compound & space group & system & functional & remark & highest Γ-point phonon frequency [cm⁻¹] & experimental value \\
\hline
In3PAs2 & P63mc, No. 186 & - & PET-OMat-S+D3(BJ) (machine-learned potential) & without LO-TO splitting & 313 & - \\
In3P2Sb & P3m1, No. 156 & - & revPBE+D3(BJ) & without LO-TO splitting & 322 & In3P2Sb (alloy, F-43m): highest zone-centre phonon 295 cm⁻¹ (film, room-temperature Raman scattering) \\
cubic Laves phase LuAl2 & Fd-3m & - & DFT-PBEsol & without LO-TO splitting & 428 & - \\
marcasite-type ruthenium diantimonide & Pnnm, No. 58 & biaxially strained by -1% in the (001) plane & DFT-PBEsol & without LO-TO splitting & 259 & - \\
V2GeSi3 & C2, No. 5 & - & PET-OMat-S (machine-learned potential) & without LO-TO splitting & 437 & - \\
Si3GeGa2 & F222, No. 22 & - & PET-OMat-S (machine-learned potential) & without LO-TO splitting & 312 & - \\
CdHgSTe & P3m1, No. 156 & biaxially strained by -1.5% in the (0001) plane & vdW-DF-C09 & without LO-TO splitting & 270 & - \\
W2GeSi3 & Cmmm, No. 65 & uniaxially strained by -3% along [100] & DFT-PBEsol & without LO-TO splitting & 444 & - \\
TiCu & P-6m2 & - & EAM (force field) & doubtful: it relaxed to a cell whose proportions differ from the given one's by over 8%; without LO-TO splitting & 282 & - \\
lead(II) oxide & - & 2D slab, at the lattice parameters of SnO & DFT-r2SCAN & without LO-TO splitting & 571 & - \\
Ta3Nb2C5 & C2/m, No. 12 & - & MACE-MPA-0 (machine-learned potential) & without LO-TO splitting & 653 & - \\
Sn3Pb5Si4 & P3m1, No. 156 & - & PET-MAD-S 1.6 (machine-learned potential) & doubtful: it relaxed to a cell whose proportions differ from the given one's by over 8%; without LO-TO splitting & 461 & - \\
PtNi7Si4 & Pmm2, No. 25 & - & SevenNet-0 (machine-learned potential) & without LO-TO splitting & 421 & - \\
SiWS5 & I4mm, No. 107 & - & PET-OMAD-S (machine-learned potential) & without LO-TO splitting & 500 & - \\
GeHgTe2 & R-3m, No. 166 & - & PET-MAD-S 1.6 (machine-learned potential) & without LO-TO splitting & 149 & - \\
trigonal lithium niobate & - & - & DFT-PBEsol & without LO-TO splitting & 877 & LiNbO3 (R-3): highest zone-centre phonon 738 cm⁻¹ (powder, Raman scattering) \\
Zn2SnSiO6 & R3, No. 146 & - & rigid-ion Morse (force field) & without LO-TO splitting & 860 & - \\
WMoSe4 & P-6m2, No. 187 & biaxially strained by +1% in the (0001) plane & GFN1-xTB (tight binding) & doubtful: it relaxed to a cell whose proportions differ from the given one's by over 8%; without LO-TO splitting & 300 & - \\
YGa2AlO6 & R3, No. 146 & - & MACE-MPA-0+D3(BJ) (machine-learned potential) & without LO-TO splitting & 704 & - \\
TaNbVSi6 & P2, No. 3 & - & PET-OMat-S (machine-learned potential) & without LO-TO splitting & 417 & - \\
In3AlNAs3 & P3m1, No. 156 & - & PBE+D3 & without LO-TO splitting & 667 & - \\
InGa2P2As & P3m1, No. 156 & - & PET-MAD-S 1.6 (machine-learned potential) & without LO-TO splitting & 356 & - \\
ZrNiGeSi & Pmn21, No. 31 & - & PET-OMat-S (machine-learned potential) & without LO-TO splitting & 344 & - \\
Ti2TaW3Al10 & P4mm, No. 99 & - & PET-MAD-S 1.6 (machine-learned potential) & without LO-TO splitting & 375 & - \\
SnSi7 & Amm2, No. 38 & - & DFT-PBEsol & doubtful: differences from other cells or methods may come from unequal k-meshes, smearings or other settings; without LO-TO splitting & 484 & - \\
Sn2GeSe6 & P-31m, No. 162 & - & rev-vdW-DF2 & without LO-TO splitting & 246 & - \\
HfCr4C5 & R-3m, No. 166 & - & PET-OMat-S (machine-learned potential) & without LO-TO splitting & 668 & - \\
rock-salt LaP & Fm-3m & -1.2% biaxial strain in the (001) plane & PET-OMat-S (machine-learned potential) & without LO-TO splitting & 160 & - \\
La5Sb3 & P63/mcm & on the lattice of La5Pb3 & DFT-PBE & without LO-TO splitting & 131 & - \\
CuPt-ordered InGaP2 & R3m & - & RPBE+D3 & without LO-TO splitting & 351 & InGaP2 (alloy, F-43m): highest zone-centre phonon 372 cm⁻¹ (infrared transmission) \\
Cu2GeO4 & I-42m, No. 121 & - & SevenNet-l3i5 (machine-learned potential) & doubtful: it relaxed to a cell whose proportions differ from the given one's by over 8%; without LO-TO splitting & 641 & - \\
Al2PAs & R3m & - & GFN1-xTB (tight binding) & without LO-TO splitting & 393 & - \\